Calculated properties

crystal, space group, system, theory, remark, result, experimental value
cubic barium metatitanate, -, optimized from Pm-3m input geometry, GGA-PBEsol, -, formation energy -3.22 eV atom⁻¹, "BaTiO3 (P4mm): formation enthalpy = -1659.8 kJ/mol, or -3.4405 eV/atom (298 K)"
calcite calcium carbonate, -, sheared by +1.5% between the [1-100] and [0001] axes, WC, doubtful, direction-averaged hole mass mh (harmonic mean) 2.323 m_e, -
CaCH2O3Cl, C2/m, -2% biaxial strain in the (001) plane, GGA-PBEsol, -, unit-cell edge length a 9.578 Å; b-axis length 7.112 Å; cell parameter along the c axis 6.866 Å; mass per unit volume 2.526 g/cm3; mean nearest-neighbour distance 1.402 Å; smallest first-neighbour distance of oxygen 1.002 Å, "CaCH2O3Cl (C2/m): b = 7.38 Å (single crystal, 297 K, single-crystal X-ray diffraction, on the paper's own axes)"
monoclinic ordered Hf0.25Ti0.75Se2, Cm, -, GFN1-xTB (tight binding), -, calculated lowest direct band-gap energy E_dir 0.220 eV, -
tetragonal SnHfO4, P-4m2, -, GW (G0W0@PBE), -, calculated lowest direct band-gap energy E_dir 3.332 eV, -
orthorhombic NbLaPb2O6, Pmm2, -, r²SCAN, -, cell volume per atom 17.5 Å³/atom, -
MoO2Br2, -, sheet, GGA-PBE, -, VBM depth below vacuum 6.96 eV, -
orthorhombic lead(II) titanate, Amm2, -, GGA-PBE, -, cell volume per atom 13.0 Å³/atom, PbTiO3 (P4mm): volume = 12.63 Å³/atom (diffraction)
trigonal GaInAsBi, P3m1, -, DFT-LDA, doubtful, single-crystal elastic constant C44 19.68 GPa; Poisson's ratio (Voigt–Reuss–Hill average) 0.295; longitudinal sound velocity vl (polycrystalline) 3.585 km/s; transverse acoustic velocity vT in polycrystalline form 1.931 km/s; ΘD (elastic) 209.5 K, -
cubic SnAgLi2, Fm-3m, -, GGA-PBEsol, -, cell volume per atom 16.6 Å³/atom, volume = 17.68 Å³/atom (diffraction)
CuGaS2, P3m1, -1.5% biaxial strain in the (0001) plane, GGA-PBE, -, unit-cell edge length a 3.759 Å; cell parameter along the c axis 6.309 Å; mass per unit volume 4.245 g/cm3; mean nearest-neighbour distance 2.273 Å; smallest first-neighbour distance of copper 2.272 Å; maximum first-shell Cu–neighbour separation r_max 2.336 Å, "unstrained CuGaS2 (gallite, I-42d): density = 4.4 g/cm³ (calculated from lattice constants, X-ray cell)"
monoclinic Sn2HfS3Se3, Cm, -, HSE, -, calculated bandgap 1.12 eV, -
PdNiGeSi, P4mm, -, GGA-PBEsol, -, formation energy -0.41 eV atom⁻¹, -
tetragonal InH2F, P4/mmm, "-1.5% equibiaxial strain in (001), other strain components zero", GGA-PBEsol, -, calculated bandgap 0.00 eV, -
gallium monosulfide, -, "isolated sheet, +0.8% in-plane uniaxial strain perpendicular to the shortest lattice vector", GGA-PBE, -, "E_strained − E_unstrained 0.330 meV per atom; σ2D (uniaxial, tensile positive) 0.615 N/m", -
orthorhombic ordered W0.75Mo0.25Se2, Pmm2, +3% (010) biaxial strain, GFN1-xTB (tight binding), -, cell volume per atom 20.0 Å³/atom, -
monoclinic VTiO4, P21/c, -2.4% [100] uniaxial strain, DFT-LDA, -, D(E) averaged from about 0.4 eV below to about 0.4 eV above EF 0.443 states/eV per atom; spin polarization around the Fermi energy 77.02 %; largest atomic spin magnetic moment 0.874 μB, -
alpha-trisilicon tetranitride, P31c, +2.4% (10-10) biaxial strain, GFN1-xTB (tight binding), doubtful, direction-averaged hole mass mh (harmonic mean) 3.344 m_e, -
tetragonal SnMnCu2Te4, I-42m, -, GGA-PBEsol, -, formation energy -0.06 eV atom⁻¹, -
3R-WS2, R3m, -, GFN1-xTB (tight binding), -, cell volume per atom 16.9 Å³/atom, volume = 17.74 Å³/atom (diffraction)
B1 indium mononitride, -, at the lattice parameters of ZrN, GGA-PBE, -, Hill-averaged shear modulus GH 118.4 GPa; Young's modulus (Voigt–Reuss–Hill average) 301.5 GPa; single-crystal elastic constant C11 363.7 GPa; single-crystal elastic constant C12 150.4 GPa; single-crystal elastic constant C44 127.0 GPa; Poisson's ratio (Voigt–Reuss–Hill average) 0.273, -
rhombohedral ordered In1.5Al0.5O3, R3, -, GGA-PBEsol, -, calculated bandgap 1.72 eV, -
orthorhombic Hf2MgO5, Cmcm, at 5 gigapascals, GGA-PBEsol, -, cell volume per atom 12.7 Å³/atom, -
monoclinic ordered Sn0.5Ge0.4Si0.1, Cm, +3% [010] uniaxial strain, GFN1-xTB (tight binding), -, cell volume per atom 28.2 Å³/atom, -